Simulation summary

When KNiAsO4 [R-3, no. 148] is calculated with GGA-PBE, the largest atomic moment is 1.55 μB, the magnetisation is 0.00 T and the lead of parallel spins over the best other order is -17 meV per magnetic atom. As measured, it has an ordered moment of 1.8 μB (for Ni, neutron powder diffraction). When NiAcO3 [Pm-3m, no. 221] is calculated with r2SCAN+U, the largest atomic moment is 1.23 μB, the magnetisation is 0.20 T, the size of the spin polarisation at Fermi level is 100 % and the lead of parallel spins over the best other order is 99 meV per magnetic atom. We ran r²SCAN on MgCoRuSn [F-43m] and found that its largest atomic moment is 1.26 μB, its magnetisation is 0.00 T, its size of the spin polarisation at Fermi level is 0.0 % and its lead of parallel spins over the best other order is -124.5 meV per magnetic atom. We ran r²SCAN on cubic perovskite KVF3 and found that its largest atomic moment is 2.24 μB, its magnetisation is 0.00 T and its lead of parallel spins over the best other order is -48 meV per magnetic atom. When KYbO2 [P6_3/mmc, no. 194] is calculated with LDA, the largest atomic moment is 0.79 μB, the magnetisation is 0.20 T, the size of the spin polarisation at Fermi level is 100 % and the lead of parallel spins over the best other order is 0.0 meV per magnetic atom. Experimentally, KYbO2 (R-3m) has a saturation moment per atom of 0.3675 μB (powder, 0.54 K, pulsed-field magnetization). We ran r2SCAN+U on MnTaO3F [Pc, no. 7] and found that its largest atomic moment is 4.14 μB, its magnetisation is 0.00 T and its lead of parallel spins over the best other order is -13 meV per magnetic atom. When Ta2CoNi2 [I4/mmm, no. 139] is calculated with r²SCAN, the largest atomic moment is 1.68 μB, the magnetisation is 0.00 T, the size of the spin polarisation at Fermi level is 0.0 % and the lead of parallel spins over the best other order is -21.4 meV per magnetic atom. We ran r2SCAN+U on Li2CoO2(O2) [P-3m1, no. 164] and found that its largest atomic moment is 0.33 μB, its magnetisation is 0.20 T, its size of the spin polarisation at Fermi level is 100 % and its lead of parallel spins over the best other order is 97 meV per magnetic atom. We ran r²SCAN on GdBeB [P-6m2, no. 187] and found that its largest atomic moment is 7.14 μB, its magnetisation is 1.97 T, its size of the spin polarisation at Fermi level is 28 % and its lead of parallel spins over the best other order is 102 meV per magnetic atom. We ran GGA-PBE on CeTa4B5 [Cmcm, no. 63] and found that its largest atomic moment is 0.32 μB, its magnetisation is 0.00 T, its size of the spin polarisation at Fermi level is 0.0 % and its lead of parallel spins over the best other order is -4 meV per magnetic atom. We ran r²SCAN on KMg2N2 [C2/m, no. 12] and found that its largest atomic moment is 0.40 μB, its magnetisation is 0.15 T, its size of the spin polarisation at Fermi level is 100 % and its lead of parallel spins over the best other order is 1 meV per magnetic atom. When Ba2LaReO6 [I4/m, no. 87] is calculated with r²SCAN, the largest atomic moment is 0.85 μB, the magnetisation is 0.00 T, the size of the spin polarisation at Fermi level is 0.0 % and the lead of parallel spins over the best other order is -19 meV per magnetic atom.